1. strontium titanium hafnium oxide (SrTi2HfO6) (space group P4/mmm): DFT (r2SCAN) volume per atom 11.5 Å³ per atom
2. perovskite SrFeO3, (111) plane strained biaxially by +2%: CHGNet 0.3.0 (machine-learned potential) volume per atom 12.3 Å³ per atom
3. tungsten germanide (W5Ge3) (space group I4/mcm): DFT (PBEsol) volume per atom 15.0 Å³ per atom
4. intermetallic Pt3AgCu2Al2 (space group Pmmm): r²SCAN+rVV10 volume per atom 13.9 Å³ per atom
5. SnGeSSe3 (space group P3m1), (0001) plane strained biaxially by +1.6%: SevenNet-0+D3(BJ) (machine-learned potential) volume per atom 23.9 Å³ per atom
6. hafnium zirconium nickel germanide (HfZr2Ni4Ge4) (space group Immm), +1% [100] uniaxial strain: hybrid DFT (HSE06) volume per atom 14.9 Å³ per atom
7. rubidium nickel oxide (Rb3NiO2) (space group P42/mnm), +1.5% [110] uniaxial strain: SevenNet-0 (machine-learned potential) volume per atom 25.5 Å³ per atom
8. Co3Pt2 (space group P-3m1), +0.75% biaxial strain in the (0001) plane: EAM (force field) volume per atom 13.0 Å³ per atom
9. intermetallic NbIr2Cu3Al2 (space group P3m1): DFT (PBEsol) volume per atom 14.5 Å³ per atom
10. intermetallic PtMg7 (space group Fm-3m): DFT (r2SCAN) volume per atom 19.6 Å³ per atom
11. NbWAu8 (space group P4/m): DFT (PBEsol) volume per atom 16.8 Å³ per atom
12. Pb2Cd4Se3Te3 (space group Cm), at 1.5 GPa: DFT (PBEsol) volume per atom 30.5 Å³ per atom
13. intermetallic TaWCo4Al2 (space group P4/mmm): TPSS (remark: doubtful) volume per atom 12.8 Å³ per atom
14. lead manganese nitride (PbMn2N3) (space group Cmcm): DFT (r2SCAN) volume per atom 13.8 Å³ per atom
15. strontium indium oxide (Sr7In3O2) (space group Cmmm), -1% [100] uniaxial strain: DFT (PBEsol) volume per atom 27.6 Å³ per atom
16. CaSn2S3 (space group I4/mmm): DFT (r2SCAN) volume per atom 24.3 Å³ per atom
17. Ca3Al3Si2NbO14 (space group P321): DFT (PBEsol) volume per atom 11.8 Å³ per atom
18. In2AlAs2Sb (space group P-3m1), -1% biaxial strain in the (0001) plane: MACE-MPA-0 (machine-learned potential) volume per atom 23.3 Å³ per atom
19. intermetallic FeCoPtNi (space group Pmmm), (001) plane strained biaxially by -1%: DFT (PBEsol) volume per atom 11.8 Å³ per atom
20. Ge7Si (space group Cm), +1.5% [100] uniaxial strain: DFT-LDA volume per atom 22.4 Å³ per atom
21. orthorhombic perovskite MgGeO3: DFT (r2SCAN) volume per atom 9.2 Å³ per atom; vs expt.: MgGeO3 (C2/c): volume 10.88 Å³/atom (293 K, diffraction)
22. Ba2MgB2O6 (space group R-3m): DFT (r2SCAN) volume per atom 12.4 Å³ per atom; vs expt.: volume 12.38 Å³/atom (diffraction)
23. titanium tantalum vanadium nitride (Ti2TaVN2) (space group P4mm), (100) plane strained biaxially by -1.5%: DFT (PBEsol) volume per atom 11.5 Å³ per atom
24. C6H8O4 (space group P1), +1.2% biaxial strain in the (010) plane: r²SCAN+D3(BJ) volume per atom 8.7 Å³ per atom; vs expt.: unstrained C6H8O4 (P1): volume 9.21 Å³/atom (293 K, diffraction)
25. Ge2Si11C (space group Imm2), at p = 6 GPa: MACE-MPA-0 (machine-learned potential) volume per atom 18.0 Å³ per atom
26. V2GaC (space group P63/mmc): MACE-MPA-0 (machine-learned potential) volume per atom 12.0 Å³ per atom
27. CsKNa2Cd4P4 (space group I4mm): PET-OMAD-S (machine-learned potential) volume per atom 25.5 Å³ per atom
28. copper aluminum sulfide (CuAlS2) (space group P42/m): DFT (r2SCAN) volume per atom 23.5 Å³ per atom; vs expt.: CuAlS2 (I-42d): volume 18.38 Å³/atom (diffraction)
29. Ca2TeF2 (space group P-3m1): DFT (r2SCAN) volume per atom 20.9 Å³ per atom
30. Sn3SiC (space group Ima2): DFT (PBEsol) volume per atom 20.5 Å³ per atom
31. Hf3VS4Se4 (space group P-3m1): r²SCAN+D3(BJ) volume per atom 22.6 Å³ per atom
32. gamma''-NbNi3: DFT (PBEsol) volume per atom 11.9 Å³ per atom; vs expt.: volume 12.14 Å³/atom (diffraction)